DFT results

HSE06@PBE run on Zn3O2S in Imm2, (100) surface, 3.5 Å film finished: electron affinity χ = 3.46 eV
HSE06@PBE run on γ-TeO2(001) surface in P212121, 17.6 Å film finished: electron affinity χ = 3.63 eV
DFT-PBE run on MoSeS in P-3m1, sheet, 4 layers finished: electron affinity χ = 4.66 eV
DFT (LDA) run on columbite TiO2(100) surface, 6.8 Å film finished: electron affinity χ = 5.58 eV [lab value: TiO2 (phase not stated): electron affinity = 4 eV]
DFT-PBE run on Zn2SO(010) surface in Cm, 15.6 Å film finished: electron affinity χ = 4.29 eV
rVV10 run on matlockite-type SrFBr(100) surface, 10.4 Å film finished: electron affinity χ = 1.95 eV
SCAN run on Si3Ge2Sn in Imm2, (100) surface, 4.1 Å film, hydrogen-capped finished: electron affinity χ = 3.27 eV
HSE06@PBE run on AlBN2, (11-20) film, about 9 Å thick ({110} on the underlying cubic axes), with Sb for the outermost N finished: electron affinity χ = 3.45 eV
DFT-PBEsol run on YSc2N3, (110)-oriented slab, about 9 Å thick ({100} on the underlying cubic axes), with Ga for the outermost Y finished: electron affinity χ = 4.07 eV
hybrid DFT (HSE06) run on LiBeAs in P4/nmm, (100) surface, 14.9 Å film finished: electron affinity χ = 2.65 eV
rSCAN run on chalcopyrite ZnSnAs2 in I-42d, (110) surface, 8.3 Å film finished: electron affinity χ = 4.51 eV
rSCAN run on NaBiS2(11-20) surface in R-3m, 4.1 Å film finished: electron affinity χ = 2.52 eV
PBE0@PBE run on Si3H, two-dimensional structure, with F for the outermost H finished: electron affinity χ = 5.09 eV
DFT-PBEsol run on SnSi3 in Pmn21, (100) surface, 10.1 Å film, hydrogen-capped finished: electron affinity χ = 3.69 eV
DFT-PBEsol run on tetragonal SrHfO3(100) surface in I4/mcm, 5.8 Å film finished: electron affinity χ = 1.21 eV
DFT (LDA) run on ilmenite-type ZnSnO3(0001) surface, 14.3 Å film finished: electron affinity χ = 5.64 eV
HSE06@PBE run on Hf2ZrSe6, sheet finished: electron affinity χ = 4.64 eV
DFT-PBE run on Ga2PAs in Pmc21, (110) surface, 6.9 Å film finished: electron affinity χ = 3.80 eV
PBE0@PBE run on theta-Al2O3(100) surface, 5.8 Å film finished: electron affinity χ = 2.04 eV [lab value: Al2O3 (phase not stated): electron affinity = 1 eV]
DFT-PBE run on PdSeS(100) surface in Pca21, 8.8 Å film finished: electron affinity χ = 4.58 eV
DFT (r2SCAN) run on diaspore (HAlO2) in Pnma, (010) surface plane, 4.3 Å film finished: electron affinity χ = 4.31 eV
DFT (LDA) run on orthorhombic GeS in Pnma, two-dimensional structure, 2 layers finished: electron affinity χ = 3.76 eV [lab value: GeS (Pnma): electron affinity = 4.11 eV (photoemission ionisation energy minus band gap)]
hybrid DFT (HSE06) run on AlN(110) surface in F-43m, 7.8 Å film finished: electron affinity χ = 2.84 eV [lab value: AlN (phase not stated): electron affinity = 1.9 eV (clean surface, approximate)]
DFT (LDA) run on GeBi2Se2Te2 in R3m, two-dimensional structure, 2 layers (remark: doubtful) finished: electron affinity χ = 5.29 eV